We ran rigid-ion Morse (force field) on magnesium metasilicate (space group C2/m, No. 12) and found that its average volume per atom is 10 Å³ per atom. Measurements on MgSiO3 (Pbca) find a volume of 10.41 Å³/atom (diffraction).
We ran PBE+D3(BJ) on SnPtS2TeSe (space group Pm) and found that its average volume per atom is 22 Å³ per atom.
When VSnSe4 (space group P2/m) is calculated with r²SCAN+D3(BJ), the average volume per atom is 23 Å³ per atom.
When Sn2GeW3O15 (space group Cm, No. 8) is calculated with PBEsol, the average volume per atom is 12 Å³ per atom.
We ran PBE on hcp potassium (remark: doubtful) and found that its average volume per atom is 72 Å³ per atom. In experiments on K (Im-3m), the volume is 71.77 Å³/atom (66 K, diffraction).
We ran PET-MAD-S 1.6 (machine-learned potential) on Zn3BeS3Se (space group R3m, No. 160) and found that its average volume per atom is 19 Å³ per atom.
When Pt3HfS3Se5 (space group Pm, No. 6) is calculated with PBE+D3(BJ), the average volume per atom is 21 Å³ per atom.
We ran EAM (force field) on the Fe-Pt-Ni compound FePt2Ni2 (space group R-3m, No. 166) and found that its average volume per atom is 13 Å³ per atom.
We ran PBEsol on 2H-gallium antimonide and found that its average volume per atom is 29 Å³ per atom.
We ran PBE on indium gallium phosphide (In4GaP5) (space group Cm, No. 8) and found that its average volume per atom is 25 Å³ per atom.
When TiMo (space group Cmmm) is calculated with r²SCAN, the average volume per atom is 16 Å³ per atom.
We ran BLYP on Cd4TeSe3 (space group P-43m, No. 215) and found that its average volume per atom is 32 Å³ per atom.